Simulation summary

Formula  Space group  Case  Theory  Remark  Result  measured
ordered Ga0.2Al0.8Sb  Cm, no. 8  neutral aluminum vacancy (site 1 of 4), supercell size: 30 atoms  PBE  doubtful  total spin moment per cell 0.940 Bohr magnetons; highest spin magnetic moment among all atomic sites 0.116 Bohr magnetons  -
ordered Cd0.5Zn0.5SnO3  R3, no. 146  -  PBE  -  mh* (harmonic average over directions) 2.589 m₀; Hill-averaged shear modulus GH 35.65 GPa; modulus of elasticity (Hill average) 97.71 GPa; C11 246.9 GPa; C12 121.9 GPa; C13 71.00 GPa  -
L21 Ni2ZnGe  -  neutral nickel vacancy, supercell size: 32 atoms  LDA  -  D(E) averaged from about 0.4 eV below to about 0.4 eV above EF 0.514 states/eV per atom  -
NbMoN2  P-6m2  neutral N vacancy, 36-atom cell  PBE  -  average nearest-neighbor outward relaxation at the defect site -0.044 angstrom; maximum atomic displacement in the host lattice 0.086 angstrom  -
ordered WGe0.75Si1.25  Cm, no. 8  neutral silicon-on-germanium antisite (site 1 of 3), supercell size: 36 atoms  r²SCAN  -  D(E) averaged from about 0.4 eV below to about 0.4 eV above EF 0.135 states/eV per atom  -
CrSn2  -  (0001) film, about 7 Å thick  PBE  -  total magnetic moment per atom 1.1 μB/atom  -
Bi1 Cu1 O1 Te1  P4/nmm, no. 129  antimony-on-tellurium substitution, 1/8 substitution  PBE+D3(BJ)  doubtful: it includes the strain energy of another functional's geometry  substitutional energy 0.7 eV  -
(110)-oriented Nb surface  -  9.4 Å thick film  LDA  doubtful: it includes the strain energy of another functional's geometry  specific surface energy 2.4 J m⁻²  Nb (Im-3m): mean surface energy = 2.1 J/m² (high temperature, near melting point)
(110)-oriented Cd1 Co1 Ir1 Si1 surface  P4mm, no. 99  4.0 Å thick film  LDA  -  vacuum work function 4.8 eV  -
InAlO3  C2/m  -  MACE-MPA-0 (machine-learned potential)  -  Hill-averaged shear modulus GH 64.91 GPa; modulus of elasticity (Hill average) 168.9 GPa; isotropic Poisson ratio (VRH) 0.301; longitudinal sound velocity vl (polycrystalline) 6.639 km s⁻¹; vt (polycrystal) 3.542 km s⁻¹; Debye temperature derived from elastic moduli 512.0 K  -
ordered Cd0.5Zn0.5S0.75Se0.25  P3m1, no. 156  nitrogen-on-sulfur substitution (site 2 of 3), 1/12 substitution  PBE  -  substitutional energy 3.5 eV  -
(010)-oriented ordered In0.75Ga0.25N surface  Cm, no. 8  5.2 Å thick film  PBEsol+D3(BJ)  -  ionization potential (IP) 5.2 eV  -
NiAs-type NiBi  P63/mmc, no. 194  antimony-on-bismuth substitution, x_Sb = 12.5%  PBEsol  -  cell length a 4.080 angstrom; c lattice constant 5.163 angstrom; mean distance between the dopant and its 6 nearest neighbours 2.606 angstrom; ΔV/V (per-atom volumes) -1.386 %  -
ZnCd3Se4  I-42m  sheet, 2 layers  PBE+D3(BJ)  -  mean nearest-neighbor separation 2.623 angstrom; vertical height h between the lowest and highest atoms 7.903 angstrom; average layer-to-layer distance 4.868 angstrom  -
MgZn2O3  Cm  neutral Mg vacancy (site 2 of 2), 36-atom cell, from the pure elements  PBEsol  -  ΔEf 8.3 eV  -
β-AlGaO3  C2/m  (100) surface, 17.7 Å film  HSE06@PBE  -  computed minimum direct energy gap 4.764 eV  AlGaO3 (alloy, R-3c): band gap = 6.45 eV (film, XPS energy-loss onset)
(010)-oriented loellingite FeAs2 surface  -  18.0 Å thick film  PBE  doubtful  specific surface energy 1.3 J m⁻²  -
PbGeSi6C6Sn2  Pm  sheet, 1 layer  rVV10  -  D(E) averaged from about 0.2 eV below to about 0.2 eV above EF 0.163 states/eV per atom  -
N1 Nb1 Ta1  P3m1, no. 156  -  PBEsol  without LO-TO splitting  highest optical phonon frequency at Γ 560 cm-1  -
NaSr2O6Cl  Fm-3m  neutral O vacancy, 40-atom cell, from the pure elements  PBE+D3  doubtful: it includes the strain energy of another functional's geometry  ΔEf 1.2 eV  -
Si1 Ti1 Y1  P4/nmm, no. 129  -  PBE  -  cell length a 4.037 angstrom; c lattice constant 7.590 angstrom  a = 4.029 Å (powder X-ray diffraction)
C1 Ge7  C2/m, no. 12  neutral carbon interstitial, supercell size: 32 atoms  PBEsol  -  maximum atomic displacement in the host lattice 0.703 angstrom  -
(010)-oriented ordered PtGe0.5Si0.5 surface  P21/m, no. 11  3.7 Å thick film  PBE  -  specific surface energy 0.9 J m⁻²  -
ordered CsCd0.5Hg0.5F3  Fm-3m, no. 225  -  r²SCAN  doubtful: it includes the strain energy of another functional's geometry  formation energy -2.5 eV/atom  -